Compound & Symmetry & Case & Method & Remark & Result & experimental value \\
\hline
Heusler MnRh₂Sn (110) & - & 6.6 Å film & DFT (r2SCAN) & - & E_vac − EF 4.48 eV & - \\
MnPd & Pm-3m & - & DFT (LDA) & - & unit-cell parameter a 3.007 Å & a = 3.15 Å (diffraction) \\
MgNi₂O₄ & I4₁/a, No. 88 & silver incorporated on the magnesium sublattice (Ag_{Mg}), 1 in 4 & DFT (PBE) & - & unit-cell parameter a 5.937 Å; c-axis length 8.262 Å; average of the 4 shortest interatomic distances from the doping site 2.144 Å; change in cell volume per atom 1.881 % & - \\
Ni3Fe & I4/mmm & (100) surface, 3.5 Å film & DFT (PBE) & - & E_vac − EF 4.72 eV & - \\
GeSi₃ (100) & C2, No. 5 & 6.8 Å film, hydrogen-capped & DFT (PBE) & - & film thickness t between the outermost non-hydrogen atom centers 4.659 Å; smallest separation between two non-hydrogen atoms 2.315 Å & - \\
Sn₂GeSi & P3m1, No. 156 & - & DFT (PBE) & doubtful & DOS within ~0.4 eV of EF 0.118 states/eV per atom & - \\
ZrTiGeSi₃ & C2, No. 5 & - & DFT (PBE) & - & DOS within ~0.2 eV of EF 0.361 states/eV per atom & - \\
ZrAlC₂ (110) & P4/mmm, No. 123 & 4.6 Å film & MACE-MPA-0 (machine-learned potential) & - & surface energy γ 1.28 J/m² & - \\
CuCrBr₄ & P2/m, No. 10 & - & rVV10 & - & DOS within ~0.4 eV of EF 0.621 states/eV per atom; spin polarization P close to the Fermi level 58.60 %; maximum atom-resolved spin moment 2.870 Bohr magnetons & - \\
LiNbO2 & P63/mmc & (11-20) surface, 4.3 Å film & DFT (PBE) & doubtful: it includes the strain energy of another functional's geometry & surface energy γ 2.28 J/m² & - \\
B20 NiSi (001) & P2₁3, No. 198 & 9.0 Å film & DFT (PBE) & - & ⟨dNN⟩ 2.333 Å; extent of the slab's atomic coordinates along the surface normal 7.716 Å; closest atom–atom distance 2.281 Å & - \\
BiSb₃Se₂Te₄ & - & neutral antisite antimony on the tellurium sublattice (Sb_{Te}) (site 1 of 4) in a sheet, 20-atom cell & LAK & doubtful & E_vac − EF 5.09 eV & - \\